DFT results

TPSS gives tungsten molybdenum silicide (WMo₂Si₆) [C222] (-0.8% uniaxial strain along [010]) a volume of 13.2 A^3/atom. PET-OMat-S (machine-learned potential) predicts that intermetallic MoAl₁₂ [Im3̄] has a volume of 16.8 A^3/atom. GFN1-xTB (tight binding) gives CuAu-ordered AlGaAs2 [P-4m2] (-1% uniaxial strain along [100]) a volume of 22.7 A^3/atom. PBEsol+D3(BJ) gives ordered GaP₀.₅As₀.₅ [Pmn2₁] a volume of 21.2 A^3/atom. EAM (force field) gives intermetallic PtNiCu₂ [C2/m] (+3% biaxial strain in the (010) plane) a volume of 12.1 A^3/atom. MACE-MPA-0 (machine-learned potential) predicts that ordered Ba₀.₅Ca₀.₅ZrO₃ [Amm2] has a volume of 15.1 A^3/atom. MACE-MPA-0 (machine-learned potential) gives Hf3ZrO8 [Pmmm] a volume of 11.0 A^3/atom. r2SCAN gives intermetallic HfCo₂ [Fd3̄m] (at 6 GPa) a volume of 12.7 A^3/atom. Measurements on HfCo2 (Fd-3m) at ambient pressure find a volume of 13.68 Å³/atom (diffraction). PBE+D3(BJ) predicts that ordered W₀.₇₅Mo₀.₂₅S₀.₅Se₁.₅ [P3m1] (+2.4% uniaxial strain along [11-20]) has a volume of 19.4 A^3/atom. PBEsol gives tungsten hafnium sulfide (WHfS₄) [I4̄] a volume of 22.3 A^3/atom. r²SCAN+SOC gives L12 ZrIr₃ [Pm3̄m] a volume of 15.5 A^3/atom. Experiment gives it a volume of 15.33 Å³/atom (diffraction). Tersoff (force field) predicts that ordered Ge₀.₉Si₀.₁ [R3m] (-1.2% biaxial strain in the (0001) plane) has a volume of 21.9 A^3/atom. r2SCAN gives CsCl-type ZrRu (at 4 GPa) a volume of 17.0 A^3/atom. In experiments on ZrRu (Pm-3m) at ambient pressure, the volume is 17.16 Å³/atom (diffraction). PBEsol gives gallium aluminum nitride (Ga₅AlN₆) [Cm] (-1.2% biaxial strain in the (001) plane) a volume of 11.0 A^3/atom. rev-vdW-DF2 gives beryllium strontium fluoride (BeSrF₄) [Pmmn] a volume of 13.9 A^3/atom. PBEsol gives niobium sulfide (Nb₂S₅) [I4/mmm] (at 2 GPa) a volume of 32.4 A^3/atom. PBE predicts that gold lead phosphide (Au₂PbP₂) [Cmcm] has a volume of 21.6 A^3/atom. In experiments on Au2PbP2 (Cmcm), the volume is 20.64 Å³/atom (diffraction). AM05 predicts that hafnium tungsten niobium oxide (HfW₂NbO₈) [P2/m] has a volume of 11.6 A^3/atom. PBE gives thulium manganese boride (TmMnB₂) [Pnma] a volume of 12.4 A^3/atom. PBE predicts that Ga₃PAs₂ [Cm] (+2.4% uniaxial strain along [001]) has a volume of 23.0 A^3/atom. PBE predicts that h-TiAl₂ (-1.2% uniaxial strain along [100]) has a volume of 15.9 A^3/atom. Experimentally, unstrained TiAl2 (Cmmm) has a volume of 16.09 Å³/atom (diffraction). PBEsol predicts that aluminum gallium nitride (Al₅GaN₆) [P31m] has a volume of 10.6 A^3/atom. PBEsol gives YAlS3 [R-3c] a volume of 19.0 A^3/atom. r2SCAN predicts that TiMoS3 [P21/m] has a volume of 17.0 A^3/atom. r²SCAN+D3(BJ) gives elemental selenium (Se) [P3₁21] (+2% biaxial strain in the (0001) plane) a volume of 27.7 A^3/atom. Experiment gives unstrained Se (P3221) a volume of 27.10 Å³/atom (diffraction). PBE gives barium tungsten sulfide (Ba₃WS₆) [Fm3̄m] (at 1.5 GPa) a volume of 28.5 A^3/atom. PBE gives lanthanum lutetium aluminum oxide (LaLuAl₂O₆) [R3] (+0.5% biaxial strain in the (0001) plane) a volume of 10.9 A^3/atom. PET-OMat-S+D3(BJ) (machine-learned potential) gives indium monophosphide (InP) a volume of 25.6 A^3/atom. Measurements on it find a volume of 25.27 Å³/atom (diffraction). PBE predicts that CuInOS [Pmm2] has a volume of 17.8 A^3/atom. PBEsol gives Pb₆S₅Se [C2/m] (+3% biaxial strain in the (001) plane) a volume of 27.0 A^3/atom. PBE gives cesium copper bromide (CsCu₂Br₃) [Cmcm] a volume of 31.3 A^3/atom. As measured, it has a volume of 29.52 Å³/atom (diffraction). PBE gives cubic SrF2 [Fm-3m] a volume of 16.7 A^3/atom. In the lab, it shows a volume of 16.26 Å³/atom (diffraction).